We ran TPSS on trigonal ordered Sn0.75Si0.25 (P3m1, no. 156) and found that its formation energy is 0.14 eV/atom.
We ran LDA on monoclinic lead tin oxide (Pb3SnO4) (Pm, no. 6) (+1% biaxial strain parallel to (001)) and found that its mean atomic volume is 17.7 Å³ per atom.
In the lab, CNb (Fm-3m) shows a zone-centre TO phonon of 17 THz (zone-centre optical mode, TO and LO not distinguished). We ran WC on B1 CNb (remark: without LO-TO splitting) and found that its highest phonon wavenumber at q = 0 (without LO–TO splitting) is 535 cm^-1.
When tetragonal barium zirconium titanium oxide (Ba2ZrTiO6) (P4mm, no. 99) (-3.6% biaxial strain parallel to (001)) is calculated with GGA-PBE, the ΔE vs. the undeformed cell is 24.19 meV per atom and the average in-plane stress (tensile positive) is -5.793 GPa.
When monoclinic GeHf3N8Sn4 (Pm, no. 6) (-0.5% biaxial strain parallel to (100)) is calculated with LDA, the mean atomic volume is 15.4 Å³ per atom.
When Sn2CGe (Cm) is calculated with GGA-PBE (remark: doubtful: it includes the strain energy of another functional's geometry), the formation energy is 0.60 eV/atom.
Experimentally, unstrained CuLaOSe (P4/nmm) has a = 4.067, c = 8.801 Å. When tetragonal CuLaOSe (P4/nmm, no. 129) (+1% biaxial strain parallel to (001)) is calculated with GGA-PBE, the cell length a is 4.115 Å, the lattice parameter c is 8.753 Å, the ρ_calc is 6.664 g cm⁻³, the nearest-neighbor distance averaged over all atoms is 2.461 Å, the minimum first-shell distance around Se is 2.532 Å and the longest Se–X distance (X = first-shell neighbor) is 2.532 Å.
We ran GGA-PBEsol on orthorhombic Ca3PSb (Pmm2, no. 25) and found that its softest optical mode frequency at q = 0 (negative if unstable) is 66.04 cm^-1.
When cubic cobalt lead nitride (Co3PbN) (Pm-3m, no. 221) is calculated with GGA-PBE, the N(E) within ~0.2 eV of EF is 0.563 states/eV per atom, the spin polarisation in the vicinity of the Fermi level is -40.69 % and the maximum local spin moment is 1.291 μ_B.
We ran GGA-PBE on HfZrTi2Si4 (Pm) (+3% uniaxial strain along [001]) and found that its mean atomic volume is 16.5 Å³ per atom.
We ran PW91 on tetragonal yttrium platinum silicide (YPt2Si2) (I4/mmm, no. 139) (remark: doubtful: it includes the strain energy of another functional's geometry) and found that its formation energy is -1.01 eV/atom.
We ran r2SCAN+D3(BJ) on monoclinic ordered In2S1.5Se1.5 (P2/m, no. 10) (-1.5% biaxial strain parallel to (001)) and found that its cell length a is 6.606 Å, its cell length b is 3.819 Å, its lattice parameter c is 9.450 Å, its ρ_calc is 5.519 g cm⁻³, its nearest-neighbor distance averaged over all atoms is 2.600 Å and its minimum first-shell distance around In is 2.511 Å.